DFT results

In experiments on Ti3Sb (Pm-3n), the volume is 17.76 Å³/atom (diffraction). With GGA-PBE, we obtain for Ti3Sb [Pm-3n] a volume of 17.8 Å³/atom.
In experiments on CsCl (Pm-3m) at ambient pressure, the volume is 35.04 Å³/atom (diffraction). With r²SCAN, we obtain for α-CsCl (under an applied pressure of 6 GPa) a volume of 29.1 Å³/atom.
With PET-OMat-S (machine-learned potential), we obtain for PtCuAl2 [P4/mmm, no. 123] a volume of 14.0 Å³/atom.
With PBE+D3, we obtain for GaSb (ε_biax = +2.4% in the (001) plane) a volume of 30.1 Å³/atom.
As measured, Nb3Ir (Pm-3n) has a volume of 16.89 Å³/atom (diffraction). With SevenNet-l3i5 (machine-learned potential), we obtain for A15 Nb3Ir a volume of 17.4 Å³/atom.
With GGA-PBEsol, we obtain for wurtzite GeC [P63mc, no. 186] (ε_biax = +2% in the (0001) plane) a volume of 12.4 Å³/atom.
Experiment gives unstrained Rb (Im-3m) a volume of 88.23 Å³/atom (77 K, diffraction). Calculations on Rb [Im-3m, no. 229] (ε_biax = -0.8% in the (001) plane) with SevenNet-0 (machine-learned potential) (remark: doubtful: the cell may not be fully relaxed) yield a volume of 104.2 Å³/atom.
With GGA-PBEsol, we obtain for CsZnCl3 [Pm-3m] a volume of 24.4 Å³/atom.
When CuBr (P63mc) is measured, the volume is 23.77 Å³/atom (diffraction). With GGA-PBEsol, we obtain for CuBr [P63mc, no. 186] a volume of 21.8 Å³/atom.
With PET-OMat-S+D3(BJ) (machine-learned potential), we obtain for BeZn2S3 [P3m1] a volume of 17.6 Å³/atom.
In experiments on CdSe (P63mc) at ambient pressure, the volume is 28.05 Å³/atom (diffraction). Calculations on wurtzite CdSe (under an applied pressure of 4 GPa) with GGA-PBE yield a volume of 27.9 Å³/atom.
When BaFI (P4/nmm) is measured, the volume is 28.74 Å³/atom (diffraction). With PET-OMAD-S (machine-learned potential), we obtain for matlockite-type BaFI [P4/nmm] a volume of 28.0 Å³/atom.